Te<sub>2</sub>O<sub>2</sub>SeS (space group Pm), -1% biaxial strain parallel to (001) by rev-vdW-DF2 (remark: doubtful: it relaxed to a cell whose proportions differ from the given one's by over 8%) → mean electron mass 0.45 electron masses
4Ha-TaSe<sub>2</sub>, +4.5% biaxial strain parallel to (0001) by rev-vdW-DF2 → volume 23 Å³ per atom [experiment: unstrained TaSe2 (P63/mmc): volume 21.67 Å³/atom (diffraction)]